First-principles data

Formula  Space group  Case  observed  Theory  V/N [Å³/atom]
K5Na5Ga2O8  No. 8  -  -  r2SCAN meta-GGA  16.0
KPt2Ge2  I4/mmm  -  -  DFT (PBE)  23.3
Ti2AuN  No. 194  -  -  r2SCAN meta-GGA  13.4
Ra2BaAu2  No. 127  -  -  r2SCAN meta-GGA  39.5
NaTi2N3  No. 36  -  -  r2SCAN meta-GGA  13.4
Li5CuN2  No. 191  -  -  r2SCAN meta-GGA  10.8
Rb2VOF5  No. 107  -  -  r2SCAN meta-GGA  17.2
RbLaS2  No. 166  -  volume 30.54 Å³/atom (293 K, diffraction)  r²SCAN+rVV10  30.4
BaMg2Sb2  I4/mmm  -  BaMg2Sb2 (P-3m1): volume 31.92 Å³/atom (diffraction)  r2SCAN meta-GGA  31.0
post-perovskite CaTiO3  Cmcm  -  CaTiO3 (Pnma): volume 11.17 Å³/atom (298 K, diffraction)  HSE06 hybrid DFT  10.9
LiCa3RuO6  No. 167  -  -  r2SCAN meta-GGA  11.9
LiBiTe2  R-3m  -  -  r²SCAN+D4  29.4
CsK2As7P4  No. 14  -  -  r²SCAN+rVV10  29.6
RbLuF4  Cmcm  -  -  PBE0  20.6
Li2CuVS4  No. 111  -  -  r²SCAN+rVV10  22.8
YIrP  I41md  -  -  r2SCAN meta-GGA  18.6
Na3Li4Zn3Cl13  P63  -  -  r2SCAN meta-GGA  23.7
CaPt3O6  No. 65  -  -  r²SCAN+rVV10  11.8
CaCu4Al8  No. 139  -  -  r²SCAN+rVV10  15.0
BaPd3Tl2  No. 183  -  -  r2SCAN meta-GGA  22.8
LiSc2CoC4  Immm  -  -  r2SCAN meta-GGA  10.6
GeBrCl  No. 25  -  -  optB86b-vdW  27.5
YAu2Cl7  P1  no spin  -  r²SCAN+D4  26.9
LiNi2Ga3  No. 71  -  -  r2SCAN meta-GGA  12.3